r2SCAN+D4 run on α-cristobalite SiO2(001) surface, 5.3 Å film (remark: doubtful: it includes the strain energy of another functional's geometry) finished: E_surf = 2.3 J/m2 [lab value: SiO2 (amorphous): mean surface energy = 0.26 J/m² (296 K, total surface energy, anhydrous, heat of solution)]
PET-OMat-S (machine-learned potential) run on AlSc2YN4 in P2, #3, neutral Al_{Y} (site 2 of 2), 32-atom cell, from the pure elements finished: formation energy = 1.8 eV
PBE+D3(BJ) run on PtSiSe2TeS in Cm, #8, 2D sheet, 2 layers (remark: doubtful) finished: valence band maximum below the vacuum level = 5.7 eV
PBE+D3 run on wurtzite MgTe(10-10) surface, 11.9 Å film finished: calculated VBM–CBM gap = 2.5 eV [lab value: bulk MgTe (β, wurtzite, P63mc): band gap = 3.49 eV (direct)]
rev-vdW-DF2 run on TaW in P2/m, (010) surface, 6.8 Å film finished: work function Φ = 5.0 eV
GGA-PBE run on Ni2In-type CoMnGe finished: lattice parameter along the a axis = 4.081 Å, unit-cell parameter c = 5.132 Å, theoretical density = 8.369 g/cc, mean nearest-neighbor separation = 2.426 Å, closest atom–atom distance = 2.356 Å [lab value: a = 4.067, c = 5.284 Å (neutron diffraction)]
GGA-PBE run on ordered Ga0.2Al0.8P0.2As0.8 in R3m, #160 finished: lattice parameter along the a axis = 4.022 Å, unit-cell parameter c = 49.21 Å
GGA-PBEsol run on Ga3As2Sb(100) surface in I-4m2, #119, 8.2 Å film finished: E_surf = 0.6 J/m2
MACE-MPA-0 (machine-learned potential) run on NbScO4 in I-4m2, #119 finished: V/N = 14 Å³/atom
LDA run on ZrCo2Si2(100) surface in I4/mmm, #139, 3.7 Å film finished: E_surf = 2.8 J/m2
optB88-vdW run on PtTe2 in P-3m1, #164, As_{Te}, 1 in 18 (remark: doubtful: it includes the strain energy of another functional's geometry) finished: ΔE_sub = 0.3 eV
GGA-PBE run on KAlGeO4 in P63 finished: electron effective mass m* = 0.46 m_0
GGA-PBEsol run on RhCo in P-6m2 finished: lattice parameter along the a axis = 2.623 Å, unit-cell parameter c = 4.140 Å, theoretical density = 10.89 g/cc, mean nearest-neighbor separation = 2.565 Å, closest atom–atom distance = 2.565 Å
GGA-PBE run on HfZr2TiO8 in Fmm2, N substituting for O (4-fold site), 1 in 16 (remark: doubtful: it includes the strain energy of another functional's geometry) finished: ΔE_sub = 5.0 eV
GGA-PBEsol run on ordered Ta0.5Nb0.5N(11-20) surface in P-6m2, #187, 7.4 Å film finished: work function Φ = 4.1 eV
GGA-PBE run on InGa4AlSb6 in P3m1, neutral Sb-on-Ga antisite (site 4 of 4), 36-atom cell (remark: doubtful) finished: cell spin magnetic moment = 0.445 μB, highest spin moment of any atom = 0.037 μB
GGA-PBEsol run on Al4CuRu in R-3m, #166, neutral v_{Cu}, 24-atom cell finished: avg. 1NN radial relaxation around the defect (+ outward, − inward) = -0.007 Å, maximum atomic displacement in the host lattice = 0.015 Å
GGA-PBE run on Nb2TaN3 in P-6m2, #187, neutral N_{i}, 24-atom cell (remark: doubtful) finished: DOS within ~0.4 eV of EF = 0.207 states/eV per atom
r²SCAN run on Li2TaNbO6 in R-3, (11-20) surface, 10.3 Å film finished: valence band maximum below the vacuum level = 7.3 eV
vdW-DF-C09 run on Sn2Hf, thin (0001)-oriented layer, about 13 Å thick, with In for the outermost Sn finished: work function Φ = 3.7 eV
GGA-PBEsol run on ScGaAlN3 in I4mm, Zn substituting for Al, under -2% of biaxial strain in the (001) plane, 1 in 5 finished: lattice parameter along the a axis = 2.987 Å, unit-cell parameter c = 13.02 Å, average distance from the dopant site to its 6 nearest neighbors = 2.210 Å, relative change in volume per atom = 1.355 %
PET-MAD-S 1.6+D3(BJ) (machine-learned potential) run on HgPbTe2 in P3m1, #156, 2D sheet, 1 layer finished: cleavage energy Ecl = 0.3 J/m2
GGA-PBE run on Cr2ZnO4 in I41/amd, #141, F_{O}, 1 in 16 (remark: doubtful: the moment doesn't fit the electron count, so bands are partly filled on this k-mesh) finished: cell spin magnetic moment = 0.893 μB, highest spin moment of any atom = 2.576 μB
optB88-vdW run on fcc Ru(111) surface, 15.2 Å film (remark: doubtful: it includes the strain energy of another functional's geometry) finished: E_surf = 2.7 J/m2